Simulation summary

r²SCAN run on Al3Pd (100) [Pnma, orthorhombic], 13.4 Å thick film finished: mean NN distance = 2.499 Å, distance between the top and bottom atomic planes of the slab = 11.68 Å, minimum interatomic distance = 2.427 Å
GGA-PBEsol run on Cu2PSe4 [I-42m, tetragonal], tellurium dopant on a selenium site, 1/20 substitution finished: density of states within about 0.4 eV of the Fermi energy = 0.578 states/eV per atom
r2SCANh run on Zn2TiO4 [P4322], Pt substituting for Zn (6-fold site), 1 in 8 finished: computed maximum bandgap in the neighbourhood of the Fermi energy = 2.231 eV, computed HOMO-LUMO energy gap ΔEHL = 2.231 eV [lab value: undoped Zn2TiO4 (cubic inverse spinel, Fd-3m): optical gap 3.44 eV (direct Tauc plot, phase assigned within multiphase powder, diffuse reflectance Tauc plot)]
HSE run on potassium hexafluoroarsenate(V) (KAsF6) [C2/m, monoclinic], (001) slab, 16.8 Å thick film finished: mean NN distance = 1.869 Å, distance between the top and bottom atomic planes of the slab = 14.93 Å, minimum interatomic distance = 1.727 Å
LDA run on GaCu4P10 [R3m, rhombohedral], neutral interstitial copper, simulation box of 30 atoms finished: density of states within about 0.4 eV of the Fermi energy = 0.236 states/eV per atom
LDA run on Y2Pt5Cu5 [Pmmm], neutral Pt-on-Y antisite (6-fold site), 24-atom cell finished: density of states within about 0.4 eV of the Fermi energy = 0.530 states/eV per atom
r2SCAN+rVV10 run on wolframite-type gallium orthotantalate finished: heat of formation = -2.75 eV per atom
HSE run on hexagonal LiO [P63/mmc], Cr substituting for Li (site 1 of 2), 1 in 36 (remark: doubtful) finished: computed maximum bandgap in the neighbourhood of the Fermi energy = 1.385 eV [lab value: undoped LiO (P63/mmc): optical gap 3.0 eV (powder, 295 K, UV/Vis diffuse reflectance)]
GGA-PBEsol run on Ag3Mg4Ge (11-20) [R-3m, rhombohedral], 7.0 Å thick film finished: surface energy σ = 0.83 J/m^2
HSE run on CoAuF6 [P-1, triclinic], two-dimensional crystal, number of layers: 2 finished: magnetic moment per atom = 0.50 μB/atom
SevenNet-l3i5 (machine-learned potential) run on CuCo4Sc5 (110) [P4/mmm, tetragonal], 8.7 Å thick film finished: surface energy σ = 1.03 J/m^2
GGA-PBEsol run on Ga2AgAu4La (11-20) [R-3m, rhombohedral], 11.1 Å thick film (remark: doubtful) finished: density of states within about 0.2 eV of the Fermi energy = 0.435 states/eV per atom
r²SCAN run on VCuO3 [Im-3, cubic] finished: V/N = 9.4 A^3/atom
r2SCAN-L run on Cu2AgI4 [I-4, tetragonal], neutral copper on the silver site, simulation box of 35 atoms finished: density of states within about 0.4 eV of the Fermi energy = 0.819 states/eV per atom
HSE run on SnTe2 [P-3m1], (11-20) surface, 10.7 Å film finished: density of states within about 0.2 eV of the Fermi energy = 0.488 states/eV per atom
GGA-PBEsol run on Ga2In3As2Sb3 [R3m, rhombohedral] finished: V/N = 29.6 A^3/atom
r2SCAN+SOC run on ε-Fe2N-type tungsten hemicarbide (11-20), 7.8 Å thick film (remark: doubtful: it includes the strain energy of another functional's geometry) finished: surface energy σ = 3.40 J/m^2
r2SCAN+SOC run on L12 Co3V, zirconium dopant on a vanadium site, 1/8 substitution finished: density of states within about 0.4 eV of the Fermi energy = 0.868 states/eV per atom
PET-MAD-S 1.6 (machine-learned potential) run on Ag8Pd (100) [I4/mmm, tetragonal], 8.6 Å thick film finished: surface energy σ = 1.14 J/m^2
LDA run on RuPd3Ge4 [Pm] (remark: doubtful: it includes the strain energy of another functional's geometry) finished: heat of formation = -0.46 eV per atom
r²SCAN run on GaIr4La2Si3 [P-4m2, tetragonal], neutral iridium vacancy defect (site 2 of 3), relative to the pure elements, supercell of 30 atoms finished: E_form = 2.53 eV
HSE run on InGaAlAs3 [P3m1], (11-20) surface, 6.2 Å film finished: surface energy σ = 0.67 J/m^2
mBEEF run on Hf2W2C3Si [P63/mmc], P substituting for C (next to 6 W), 5.56% P finished: density of states within about 0.4 eV of the Fermi energy = 0.360 states/eV per atom
HSE run on BaCa3Ge2 [Pmc21], (110) surface, 8.6 Å film finished: mean NN distance = 3.054 Å, distance between the top and bottom atomic planes of the slab = 7.908 Å, minimum interatomic distance = 2.965 Å
GGA-PBEsol run on Ga3Fe5 [Cmmm, orthorhombic], neutral iron vacancy defect (site 1 of 3), simulation box of 32 atoms finished: density of states within about 0.4 eV of the Fermi energy = 0.854 states/eV per atom, spin polarization around the Fermi energy = -55.97 %, net μ_spin per cell = 38.14 μB, maximum local spin moment = 2.137 μB
r²SCAN run on Sn2Pb3Se2Te3 [C2/m, monoclinic] finished: V/N = 31.6 A^3/atom
HSE run on AlGeO3 [P-31m, trigonal] finished: Voigt–Reuss–Hill shear modulus = 78.87 GPa, Hill-averaged Young's modulus = 200.5 GPa, elastic stiffness constant C11 = 336.1 GPa, elastic stiffness constant C12 = 92.03 GPa, elastic stiffness constant C13 = 68.54 GPa, elastic stiffness constant C33 = 216.8 GPa
HSEsol run on CuHg2AlS4 [I-4] finished: me* = 0.15 m0
GGA-PBEsol run on Zn4CdS2Te3 (11-20) [R3m, rhombohedral], 4.2 Å thick film finished: surface energy σ = 0.26 J/m^2
GGA-PBEsol run on Al3Ti10Sb3 [P-62m, hexagonal], neutral antimony on the aluminum site, simulation box of 32 atoms finished: density of states within about 0.4 eV of the Fermi energy = 0.885 states/eV per atom
mBEEF run on Ruddlesden-Popper Sr2TiO4 [I4/mmm], As substituting for O (next to 1 Ti), 1 in 20 finished: computed HOMO-LUMO energy gap ΔEHL = 0.000 eV
HISS run on AgLa2F8 (010) [C2/m, monoclinic], 11.3 Å thick film finished: computed Eg = 0.00 eV